DFT results

Within r2SCAN+U, BaErFe₄O₇ in C2, #5 is found to have a calculated density of 6.00 g/cm³ and a ΔE vs. competing phases of 42 meV atom⁻¹.
Within DFT-HSE06, Pd₆As₂Se₁₁ in P1, #1 is found to have a calculated electronic band gap of 1.59 eV.
Within DFT-HSE06, BeIn2At4 in Fd-3m is found to have a calculated electronic band gap of 0.81 eV.
Pb₂Bi₄Sb₂Te₁₁ in R-3m, #166 was studied in DFT-r2SCAN, where its ΔE vs. competing phases equals 6 meV atom⁻¹.
Within r2SCAN+U, Li2La2V3O10 in I4/mmm is found to have a maximum local magnetic moment of 0.74 μB, a saturation magnetic polarisation Js of 0.00 T and a FM stabilisation energy against the most favourable competing order of -56 meV per magnetic atom.
Within DFT-r2SCAN, MoMnP in Pnma, #62 is found to have a maximum local magnetic moment of 2.31 μB, a saturation magnetic polarisation Js of 0.00 T, a Fermi-level spin polarization magnitude of 0.0 % and a FM stabilisation energy against the most favourable competing order of -78.1 meV per magnetic atom.
(SF₃)(SOF₂)(SO₃F) in P1, #1 was studied in r2SCAN+D4, where its calculated lowest direct bandgap equals 4.20 eV.
Within r2SCAN+rVV10, Li2MgSiSe4 in P-42c is found to have a calculated density of 3.42 g/cm³ and a cohesive energy per atom of 3.67 eV atom⁻¹.
Within DFT-PBE, Sr₂Pd₂Al in Fdd2, #43 is found to have a net magnetic moment μ of 0.00 μ_B/atom.
Zn₂Cr₃O₈ in R-3m, #166 was studied in r2SCAN+U (remark: the magnetic order is undecided), where its maximum local magnetic moment equals 1.81 μB, its saturation magnetic polarisation Js equals 0.00 T and its FM stabilisation energy against the most favourable competing order equals 0.0 meV per magnetic atom.
In the lab, CuCr2O4 (I41/amd) shows an ordered moment of 2.61 μB (for Cr, the total of its ferrimagnetic and antiferromagnetic components, at 2 K, by neutron diffraction, on a powder). Within r2SCAN+U, CuCr₂O₄ in I4₁/amd, #141 is found to have a maximum local magnetic moment of 2.40 μB.
Within DFT-r2SCAN, Li₃Mn₄Ni₅Ge₄ in P-43m, #215 is found to have a net magnetic moment μ of 1.05 μ_B/atom.